Simulation summary

Ga5AlN5P (P3m1), +3% biaxial strain in the (0001) plane by PET-OMAD-S (machine-learned potential) => energy difference ΔE with respect to the unstrained lattice 21.51 meV per atom, mean in-plane stress σ∥ (positive = tensile) 8.736 GPa
Cs3RbCl4 (Cmmm) by DFT (LDA) => calculated electronic band gap 4.59 eV
cubic VO, +3% biaxial strain in the (110) plane, other dimensions held by DFT (PBEsol) => mean nearest-neighbour (NN) spacing 2.127 Å, shortest V–neighbor distance in the first coordination shell 2.127 Å, longest V bond length in the first coordination shell 2.158 Å
CuFePt3Ni3 (P-4m2, no. 115) by DFT (PBE) => formation energy from the elements -0.15 eV per atom
Sn3N4 (P31c) by MACE-MPA-0 (machine-learned potential) => volume per atom 17.3 Å^3/atom
CeZn5 (P6/mmm, no. 191), +2.4% biaxial strain in the (11-20) plane, other dimensions held by PET-OMat-S (machine-learned potential) => energy difference ΔE with respect to the unstrained lattice 9.873 meV per atom, mean in-plane stress σ∥ (positive = tensile) 3.441 GPa
LiAlTi2O6 (Pmm2), on the lattice of LiAlZr2O6 by LAK (remark: doubtful: the cells may differ in a second way, such as a distortion that only some of them made, so their differences needn't come from the stated change) => average electron effective mass 2.25 m₀
B2PN, two-dimensional (2D) nanosheet, +1.6% uniaxial strain along a shortest lattice vector by hybrid DFT (HSE06) => E_vac − E_CBM 2.82 eV
LaNaTi2O6 (P4/mmm, no. 123) by r²SCAN+D3(BJ) (remark: doubtful) => average electron effective mass 0.66 m₀
BAlSb2 (P-4m2, no. 115) by DFT (PBE) => bulk modulus B0 66 GPa
tetragonal BaTiO3, -1% uniaxial strain along [100] by GW (G0W0 from PBE) => calculated electronic band gap 3.33 eV [measured: unstrained BaTiO3 (P4mm): band gap 3.4 eV (bulk)]
BaLiTeF (P4/nmm, no. 129), -2.4% biaxial strain in the (110) plane by DFT (r2SCAN) => calculated minimum vertical band gap 3.042 eV
MnCoNi2 (C2/m) by SevenNet-l3i5 (machine-learned potential) => volume per atom 11.0 Å^3/atom
hcp Ag by RPBE => volume per atom 18.9 Å^3/atom [measured: volume 17.81 Å³/atom (diffraction)]
Zr2CN (P4/mmm, no. 123), +1.2% biaxial strain in the (001) plane by DFT (PBEsol) => density of electronic states g(E) within roughly 0.2 eV on either side of the Fermi level 0.259 states/eV per atom, average vF 7.813 10⁵ m/s
HfZrSn2O8 (P422, no. 89) by DFT (PBEsol) (remark: doubtful) => direction-averaged hole mass mh (harmonic mean) 1.719 m₀